Simulation summary

Hg4GaVO8 [F222] by PBE+D3(BJ) -> unit cell dimension a 6.747 angstrom, cell parameter along the b axis 10.67 angstrom, c-axis lattice parameter 11.78 angstrom, density 8.233 g/cm3, avg. NN distance rNN 1.888 angstrom, minimum first-shell distance around O 1.726 angstrom
InCuO2 [P4mm, #99] by DFT (LDA) -> electronic DOS in a window of about ±0.2 eV centered on the Fermi energy 0.267 states/eV per atom, avg. Fermi velocity vF 6.024 10⁵ m/s
2H-GaCuO2 by HSEsol -> calculated energy gap 2.5 eV; vs measured: GaCuO2 (delafossite): optical gap 3.6 eV (direct absorption edge)
Cu2Sb2Se5, two-dimensional structure by DFT (LDA) -> work function Φ 5.2 eV
cubic perovskite SnPbO3 by DFT (r2SCAN) -> calculated energy gap 2.3 eV; vs measured: SnPbO3 (Fd-3m): band gap 2.8 eV (powder, UV-vis diffuse reflectance)
ZrO2 [Pca21, #29], biaxial ε∥ = -1%, (001) plane by CHGNet 0.3.0 (machine-learned potential) -> mean atomic volume 12 Å³/atom; vs measured: unstrained ZrO2 (Pca21): volume 11.28 Å³/atom (diffraction)
SnNiTi [F-43m, #216], in the HfNiSn lattice by DFT-PBEsol -> avg. NN distance rNN 2.613 angstrom, ⟨d⟩ from the Ti site to its 4 NNs 2.613 angstrom
InHg [R-3m, #166], biaxial ε∥ = +1.2%, (0001) plane by PET-OMAD-S (machine-learned potential) -> lowest optical phonon frequency at Γ (imaginary shown as negative) 70.97 cm^-1
NbPt3S4Se4 [P3m1, #156] by optB88-vdW -> electronic DOS in a window of about ±0.4 eV centered on the Fermi energy 0.610 states/eV per atom
WGeSi [I4mm, #107] by DFT-PBE -> c13 91.78 GPa, c33 414.1 GPa, c44 163.8 GPa
ordered Ge0.25Si0.75 [P3m1, #156], pressure: 4 GPa by DFT-PBEsol (remark: doubtful: the gap is so narrow that the bands may be crossed or inverted) -> calculated energy gap 0.1 eV
NiPtMn6N2 [P4/mmm, #123], biaxial ε∥ = +2.4%, (001) plane by r2SCAN+rVV10 -> calculated energy gap 0.0 eV
WTeO3Se3 [Cmm2, #35], pressure: 3 GPa by DFT-PBE -> calculated energy gap 0.0 eV
TlSe [I4/mcm, #140] by DFT-PBE -> ΔEf -0.3 eV atom⁻¹; vs measured: TlSe (tetragonal, I4/mcm): formation enthalpy -61.1 kJ/mol (298 K)
MoWS2Te2 [P3m1, #156], biaxial ε∥ = +1.5%, (0001) plane by PBE+D3(BJ) -> calculated energy gap 0.4 eV
WSnO5 [Amm2, #38] by PET-OMat-S (machine-learned potential) -> mean atomic volume 15 Å³/atom
NbTaNa2O6 [R-3, #148] by DFT-PBEsol -> lowest optical phonon frequency at Γ (imaginary shown as negative) -112.2 cm^-1, ε∞ (isotropic average) 5.710, polarization-averaged long-wavelength refractive index 2.390, optical anisotropy Δn (ne − no) 0.025
Al2Ga2AsP3 [Fmm2, #42], uniaxial strain ∥ [010]: +2% by SevenNet-l3i5 (machine-learned potential) -> E_strained − E_unstrained 2.618 meV/atom, uniaxial stress σ (positive in tension) 1.961 GPa
NbAs2 [I4/mmm, #139] by SevenNet-l3i5 (machine-learned potential) (remark: doubtful: it relaxed to a cell whose proportions differ from the given one's by over 8%) -> mean atomic volume 18 Å³/atom; vs measured: NbAs2 (C2/m): volume 18.01 Å³/atom (295 K, diffraction)
rock-salt ZrC [Fm-3m, #225] by DFT-PBE -> mean atomic volume 13 Å³/atom; vs measured: volume 12.98 Å³/atom (298 K, diffraction)
β-Pb3P2O8, biaxial ε∥ = +2%, (11-20) plane by HSE06@PBE -> calculated energy gap 4.5 eV
Co2Ru3Si10 [I4/mmm] by DFT-PBEsol -> ΔEf -0.4 eV atom⁻¹
WSe3 [P4/nmm, #129] by DFT-PBE -> density 4.585 g/cm3, avg. NN distance rNN 2.359 angstrom, unit cell dimension a 6.703 angstrom, c-axis lattice parameter 6.783 angstrom, average first-shell bond length around the Se site 2.415 angstrom
Nb2Sr4O9 [P-3m1, #164], in the Ba4Nb2O9 lattice by DFT-PBE -> electron band mass 0.85 mₑ
WReS3Se, sheet by DFT (r2SCAN) -> electronic DOS in a window of about ±0.2 eV centered on the Fermi energy 0.446 states/eV per atom
ordered Cd0.5Zn0.5Se [P3m1, #156], pressure: 6 GPa by DFT (r2SCAN) (remark: without LO-TO splitting) -> highest Γ-point phonon frequency 240 cm^-1
MoNbHf2N4 [P-6m2, #187] by DFT-PBEsol -> electronic DOS in a window of about ±0.2 eV centered on the Fermi energy 0.425 states/eV per atom
Zn6InBi [R-3m] by DFT (LDA) -> electronic DOS in a window of about ±0.2 eV centered on the Fermi energy 0.368 states/eV per atom
cubic ZnIn2S4 [Fd-3m] by DFT-PBEsol -> mean atomic volume 21 Å³/atom; vs measured: volume 21.21 Å³/atom (diffraction)
Sn2Au3Co3 [Amm2, #38] by r2SCAN+rVV10 -> magnetic moment 0.6 μB per atom
BiSbSe3 [R3m, #160], pressure: 4 GPa by DFT (r2SCAN) -> unit cell dimension a 4.024 angstrom, c-axis lattice parameter 26.83 angstrom, density 7.515 g/cm3, avg. NN distance rNN 2.820 angstrom, minimum first-shell distance around Se 2.790 angstrom, maximum first-shell bond length around selenium 3.004 angstrom
PbZrBa2O6 [I4/m, #87] by DFT-PBEsol -> ε∞ (isotropic average) 5.288, polarization-averaged long-wavelength refractive index 2.300, optical anisotropy Δn (ne − no) 0.025